Calculated properties

Q: What does r2SCAN meta-GGA give for VCr4 (space group I4/m)?
A: The magnetization M is 0.0 μ_B/atom.

Task: estimate the r2SCAN meta-GGA result for cesium lanthanum zinc telluride (CsLaZnTe3) (space group Cmcm, #63).
Answer: magnetization M 0.0 μ_B/atom

Task: estimate the vdW-DF-cx result for V2Mo3Te10 (space group C2/m).
Answer: magnetization M 0.0 μ_B/atom

Q: What does r2SCAN meta-GGA give for yttrium iridium silicide (YIrSi) (space group Pnma, #62)?
A: The magnetization M is 0.0 μ_B/atom.

Q: What does r²SCAN+rVV10 give for MgAl3C2N (space group P63/mmc)?
A: The magnetization M is 0.0 μ_B/atom.

Q: What does r²SCAN+rVV10 give for scandium tantalum carbide (Sc3TaC3) (space group C2/m, #12) (remark: the magnetic order is undecided)?
A: The magnetization M is 0.1 μ_B/atom.

Q: What does HSE06 hybrid DFT give for Cs12Ag6Bi5AuCl36 (space group C2/m, #12)?
A: The magnetization M is 0.0 μ_B/atom.

Q: What does r2SCAN meta-GGA give for La16Ni8O33 (space group I-4)?
A: The magnetization M is 0.0 μ_B/atom.

Task: estimate the r2SCAN meta-GGA result for SrNdON (space group P4/nmm, #129) (remark: 4f moments left out).
Answer: magnetization M 0.0 μ_B/atom

Q: What does r²SCAN+rVV10 give for Ba2GaGeN (space group P21/m, #11)?
A: The magnetization M is 0.0 μ_B/atom.

Q: What does r2SCAN meta-GGA give for hafnium titanium osmium oxide (Hf24Ti7OsO64) (space group Cm, #8) (remark: the magnetic order is undecided)?
A: The magnetization M is 0.0 μ_B/atom.

Q: What does r²SCAN+rVV10 give for Y2C2Te (space group Cmcm, #63)?
A: The magnetization M is 0.0 μ_B/atom.

Q: What does r²SCAN+U+rVV10 give for Cr11O15Cl3 (space group R-3, #148)?
A: The magnetization M is 0.0 μ_B/atom.

Task: estimate the r²SCANh result for Ag16Hg8PdGe8S31 (space group P1, #1).
Answer: magnetization M 0.0 μ_B/atom

Task: estimate the r2SCAN meta-GGA result for CaYSiO3N (space group Pnma, #62).
Answer: magnetization M 0.0 μ_B/atom

Task: estimate the r2SCAN meta-GGA result for Ti2CBi (space group R-3m, #166) (remark: the magnetic order is undecided).
Answer: magnetization M 0.1 μ_B/atom

Q: What does r2SCAN meta-GGA give for SrFeIr3In2Ge4 (space group Cm, #8)?
A: The magnetization M is 0.0 μ_B/atom.

Q: What does r2SCAN meta-GGA give for palladium indium antimonide (PdInSb) (space group Aem2, #39)?
A: The magnetization M is 0.0 μ_B/atom.

Q: What does r2SCAN meta-GGA give for MnSc3AlHf2Nb5O24 (space group P-1, #2) (remark: the magnetic order is undecided)?
A: The magnetization M is 0.1 μ_B/atom.

Task: estimate the r2SCAN meta-GGA result for RuSi2O6 (space group P42/mnm, #136).
Answer: magnetization M 0.0 μ_B/atom

Task: estimate the HSE06 hybrid DFT result for Be3Ga4Si3B2N12 (space group Pc, #7).
Answer: magnetization M 0.0 μ_B/atom

Task: estimate the r2SCAN meta-GGA result for Ni11O10 (space group P-3m1).
Answer: magnetization M 0.0 μ_B/atom

In the lab, MnAlGe (P4/nmm) shows a net moment of 0.567 μB/atom (extrapolated to 0 K, by magnetisation measurements, on a single crystal).
Task: estimate the r2SCAN meta-GGA result for C38-type MnAlGe.
Answer: magnetization M 0.8 μ_B/atom

Task: estimate the r2SCAN meta-GGA result for barium iridium oxide (Ba2IrO4) (space group I4/mmm, #139) (remark: the magnetic order is undecided).
Answer: magnetization M 0.1 μ_B/atom

Task: estimate the r²SCAN+rVV10 result for KSb5S8 (space group Pc, #7).
Answer: magnetization M 0.0 μ_B/atom

Q: What does r2SCAN meta-GGA give for In2VO4(AsO4) (space group Pmma, #51)?
A: The magnetization M is 0.0 μ_B/atom.

Q: What does r2SCAN meta-GGA give for ThCoGe (space group P63/mmc)?
A: The magnetization M is 0.3 μ_B/atom.

Q: What does r²SCAN+D4 give for mercury bismuth antimonide (Hg3Bi2Sb2) (space group R-3m, #166)?
A: The magnetization M is 0.0 μ_B/atom.

Task: estimate the HSE06 hybrid DFT result for Cu3WO6 (space group Pa-3).
Answer: magnetization M 0.0 μ_B/atom

Task: estimate the r2SCAN meta-GGA result for Rh15Pt9Sn4 (space group R-3m).
Answer: magnetization M 0.0 μ_B/atom

Task: estimate the r²SCANh result for Ca23HgSb8(BO3)8 (space group P3m1, #156).
Answer: magnetization M 0.0 μ_B/atom

Q: What does r2SCAN meta-GGA give for calcium lanthanum gallium oxide (CaLaGaO4) (space group Pnma, #62)?
A: The magnetization M is 0.0 μ_B/atom.